Calculated properties

[SCAN+rVV10] L12 SnNi₃ [Pm3̄m, #221]: density of electronic states g(E) within roughly 0.2 eV on either side of the Fermi level = 0.654 states/eV per atom, mean magnitude of the group velocity on the Fermi surface = 1.515 10⁵ m/s
[MACE-MPA-0 (machine-learned potential)] ZrGeTe [P4/nmm, #129]: atomic volume = 21.6 Å³ per atom [experiment: volume 21.42 Å³/atom (diffraction)]
[r²SCAN] NbTaZr₂Ge₂ [Immm, #71], (001)-plane biaxial strain: +1.5%: lattice constant a = 3.901 Å, length of lattice vector b = 3.953 Å, c-axis lattice parameter = 14.81 Å, density = 8.747 g/cm^3, average nearest-neighbor distance ⟨d_NN⟩ = 2.794 Å, shortest center-to-vertex distance in the Nb coordination polyhedron = 2.777 Å
[LDA] I [P2/c, #13], (001)-plane biaxial strain: +2%: atomic volume = 38.7 Å³ per atom [experiment: unstrained I (Cmce): volume 42.63 Å³/atom (diffraction)]
[HSE06] SnZnSeO₆ [P312, #149], using the CdSnSeO₆ cell parameters: calculated minimum direct band gap = 2.695 eV
[optB86b-vdW] Pt₃Co [I4/mmm, #139]: atomic volume = 14.4 Å³ per atom [experiment: Pt3Co (Pm-3m): volume 14.06 Å³/atom (diffraction)]
[HSE06] MgZn4O5 [R3m]: calculated band gap E_g = 2.71 eV [experiment: Mg0.2Zn0.8O (wurtzite, P63mc): band gap 3.58 eV (film, 300 K, UV-Vis transmittance and reflectance)]
[LDA] Si₂GeSn [Pmm2, #25]: density of electronic states g(E) within roughly 0.2 eV on either side of the Fermi level = 0.075 states/eV per atom
[SOGGA] AlIrTa [I4mm, #107]: atomic volume = 15.0 Å³ per atom
[r2SCAN+SOC] TaHfB₄ [Pmmm, #47]: density of electronic states g(E) within roughly 0.2 eV on either side of the Fermi level = 0.226 states/eV per atom
[GGA-PBEsol] AlZnCa [P6̄2m, #189]: incompressibility = 54 GPa
[r²SCAN] Nb6TeSe [Pm-3]: longitudinal wave velocity of the polycrystalline aggregate = 5.662 km/s, polycrystalline transverse sound velocity = 3.086 km/s, Debye temperature Θ_D from the average sound velocity = 393.6 K